Simulation summary

1. NiSe [P4/nmm], sheet, 4 layers: LDA work function Φ 4.80 eV
2. MoNb(1 0 0) [Cmmm, orthorhombic], t_film = 9.7 Å: optB88-vdW work function Φ 4.05 eV
3. fluorite-type cobalt disilicide(1 1 1), t_film = 9.2 Å: PBEsol work function Φ 5.22 eV; vs experimental value: CoSi2 (Fm-3m): work function = 4.77 eV (photoemission in ultrahigh vacuum)
4. AlGaSb2(0 1 0) [Cm, monoclinic], t_film = 11.2 Å: r2SCAN work function Φ 4.39 eV
5. PdNiSi2(1 0 0) [Pmn21, orthorhombic], t_film = 6.8 Å: PBEsol work function Φ 4.73 eV
6. ruthenium(1 1 1) [Fm-3m, cubic], t_film = 8.7 Å: PBE work function Φ 4.93 eV; vs experimental value: Ru (hexagonal close packed, P63/mmc): work function = 4.71 eV
7. Sn2TeS2Se [Cm, monoclinic], 2D sheet, 1L: vdW-DF-cx (remark: doubtful) work function Φ 5.40 eV
8. OsSbSe [P21/c], (001) surface, 8.8 Å film: PBEsol work function Φ 4.66 eV
9. Sn2CuPt(11-20) [P-3m1, trigonal], t_film = 6.2 Å: PBE work function Φ 4.12 eV
10. Sc4AlN5 [C2/m], (100) surface, 18.2 Å film: PBE work function Φ 3.20 eV
11. Au2NiPd(1 1 0) [P4/mmm, tetragonal], t_film = 8.3 Å: RPBE work function Φ 4.77 eV
12. In2PSb [R-3m], (11-20) surface, 3.9 Å film: PBEsol work function Φ 4.64 eV
13. Ni2Pt2MoTi(0 1 0) [Cm, monoclinic], t_film = 5.5 Å: PBEsol work function Φ 4.49 eV
14. Mo2W3Si10(1 0 0) [C2/m, monoclinic], t_film = 8.3 Å: PBEsol work function Φ 4.55 eV
15. PtPdGeSi [Pmn21], (100) surface, 7.2 Å film: r2SCAN work function Φ 4.75 eV
16. anti-NiAs-type niobium nitride(10-10), t_film = 7.7 Å: PBEsol work function Φ 3.67 eV; vs experimental value: NbN (phase not stated): work function = 3.92 eV
17. NbWSi4(0 0 1) [I41/amd, tetragonal], t_film = 8.0 Å: PBEsol work function Φ 4.34 eV
18. AuPt(1 0 1) [P4/mmm, tetragonal], t_film = 6.4 Å: PBE work function Φ 4.97 eV
19. Pt2Mo-type VNi2 [Immm], (100) surface, 5.0 Å film: LDA work function Φ 4.61 eV
20. niobium diarsenide(0 1 0) [C2/m, monoclinic], t_film = 5.1 Å: PBE work function Φ 4.40 eV
21. Ni3Fe2, slab cut parallel to the (001) plane, film thickness ~13 Å, {110}-oriented with respect to the parent cubic axes, Pd in place of the outermost Ni: PBE work function Φ 4.49 eV
22. AgTi2(0 0 1) [I4/mmm, tetragonal], t_film = 5.9 Å: PBE+rVV10L work function Φ 4.24 eV
23. nickel monosilicide(0 1 0) [Pmmn, orthorhombic], t_film = 9.8 Å: r2SCAN work function Φ 4.98 eV; vs experimental value: NiSi (Pnma): work function = 4.82 eV
24. B20 RuGe [P213], (001) surface, 4.8 Å film: PBE work function Φ 4.69 eV
25. zirconium monosulfide, slab cut parallel to the (110) plane, around 8 angstroms thick, outermost sulfur swapped out for phosphorus: PBE work function Φ 3.69 eV
26. Ti3Zr(0001) [P63/mmc, hexagonal], t_film = 9.4 Å: PBE work function Φ 4.33 eV
27. SnCuO2 [P4mm, tetragonal], 2D sheet, 1L: r2SCAN+D3(BJ) (remark: doubtful) work function Φ 5.32 eV
28. Al2CuIr(1 1 0) [P4/mmm, tetragonal], t_film = 10.5 Å: PBEsol work function Φ 4.88 eV
29. copper diselenide(1 0 0) [Pnnm, orthorhombic], t_film = 7.5 Å: PBE+D3(BJ) work function Φ 4.95 eV
30. rocksalt titanium nitride(0 0 1) [Fm-3m, cubic], t_film = 8.4 Å: LDA work function Φ 3.11 eV; vs experimental value: TiN (Fm-3m): work function = 3.74 eV (approximate value)
31. TlCu2Te2(1 0 0) [I4/mmm, tetragonal], t_film = 5.9 Å: r2SCAN work function Φ 4.99 eV
32. L10 AgAu(1 1 0), t_film = 10.3 Å: PW91 work function Φ 4.48 eV